Computed values

intermetallic AgNi₅ (Pmmm) by WC -> DOS within ~0.2 eV of EF 1.609 states/eV per atom, degree of spin polarisation around EF -78.10 %, largest single-site spin moment (m_max) 0.634 Bohr magnetons
TiAuSi₂ (titanium gold silicide) (P4/mmm) by PBEsol+DMFT -> largest local d moment surviving at long times in the paramagnet 0.143 Bohr magnetons, largest instantaneous d-shell moment m_inst 1.647 Bohr magnetons, quasiparticle mass enhancement 1.113
intermetallic La₄RuZn (Cmmm) by vdW-DF -> DOS within ~0.2 eV of EF 1.545 states/eV per atom
intermetallic Zr₄AgGa (I422) by hybrid DFT (HSE06) -> heat of formation -0.21 eV per atom
intermetallic WCuAl (P3₁12) by SevenNet-l3i5 (machine-learned potential) -> bulk modulus B0 192 GPa
LaTeO₃F (P1̄) by HSE06+BSE (remark: doubtful) -> lowest direct exciton binding energy 1.255 eV, lowest optically allowed excitonic transition energy 3.866 eV, index of refraction n at a wavelength of 589 nm accounting for electron-hole attraction 1.912
InAl₂N₃ (indium aluminum nitride) (Cmc2₁) by DFT-PBEsol -> theoretical bandgap energy 2.25 eV
Ba2NiAuAs2 (P-6m2) by PBEsol+DMFT -> largest local d moment surviving at long times in the paramagnet 0.478 Bohr magnetons, largest instantaneous d-shell moment m_inst 1.004 Bohr magnetons, quasiparticle mass enhancement 2.408
W₂CrSe₄Te₂ (P3m1) by rVV10 (remark: not the ground state; doubtful) -> heat of formation -0.28 eV per atom
intermetallic VPd₃ (Pm3̄m), under biaxial strain of +2.4% in the (111) plane, other dimensions fixed by r2SCAN+rVV10 (remark: not the ground state) -> DOS within ~0.2 eV of EF 1.278 states/eV per atom, average Fermi velocity 2.384 10⁵ m/s, degree of spin polarisation around EF 75.75 %, largest single-site spin moment (m_max) 1.801 Bohr magnetons
intermetallic MgAu₃ (I4/mmm) by DFT (r2SCAN) -> theoretical bandgap energy 0.00 eV
Cu₃AsS₄ (P4̄3m), (111) in-plane biaxial strain of +1% by DFT (r2SCAN) -> atomic volume 18.4 Å3/atom; vs experiment: unstrained Cu3AsS4 (Pmn21): volume = 18.46 Å³/atom (diffraction)
elemental phosphorus (P) (Amm2) by DFT (LDA) -> atomic volume 18.9 Å3/atom; vs experiment: P (Cmce): volume = 19.03 Å³/atom (293 K, diffraction)
TiNbSiC (P6̄m2) by DFT-PBEsol -> heat of formation -0.78 eV per atom
Rb₂K₃AgO₂Te (Pmm2) by DFT-PBEsol -> static dielectric constant κ 7.7
LiRhSe₂ (lithium rhodium selenide) (P3̄m1) by DFT (r2SCAN) -> lattice thermal conductivity (κxx + κyy + κzz)/3 at 300 K 8.680 W/m-K, κph(300 K) perpendicular to the c axis 12.07 W/m-K, c-axis κ_lat at 300 K 1.889 W/m-K, mean phonon thermal conductivity κph at 300 K, excluding phonon-isotope scattering 9.070 W/m-K
TaNbCo₂Si₂ (tantalum niobium cobalt silicide) (P4̄m2), (001) in-plane biaxial strain of +0.75% by DFT (r2SCAN) (remark: without LO-TO splitting) -> ω_max(Γ) 386 cm⁻¹
zincblende Si₀.₅Ge₀.₅ (F4̄3m), at 1.5 GPa by DFT (r2SCAN) -> atomic volume 20.9 Å3/atom
beta-Ge3N4 (P63/m) by DFT-PBEsol (remark: without LO-TO splitting) -> ω_max(Γ) 890 cm⁻¹; vs experiment: Ge3N4 (Fd-3m): highest zone-centre phonon = 856 cm⁻¹ (powder, Raman spectroscopy)
intermetallic MnCo₂Pd (P4mm) by HLE17 -> theoretical bandgap energy 0.00 eV
strontium dioxide (SrO₂) (Pna2₁), same cell size and shape as CaO₂ by DFT-PBEsol -> highest Γ-point phonon frequency of the simulation cell 1006 cm⁻¹
Ba2AuSb (R-3m) by DFT (r2SCAN) -> crystal density 6.979 g/cm^3, nearest-neighbor distance averaged over all atoms 3.578 Å, unit-cell edge length a 5.842 Å, c-axis lattice parameter 14.33 Å, ⟨dNN⟩ (Sb site, 6-fold coordination) 3.578 Å
intermetallic Ag₂CuAl₃ (P3̄m1) by hybrid DFT (HSE06) -> heat of formation 0.03 eV per atom
Nb₂As (niobium arsenide) (I4/mmm) by hybrid DFT (HSE06) -> atomic volume 17.0 Å3/atom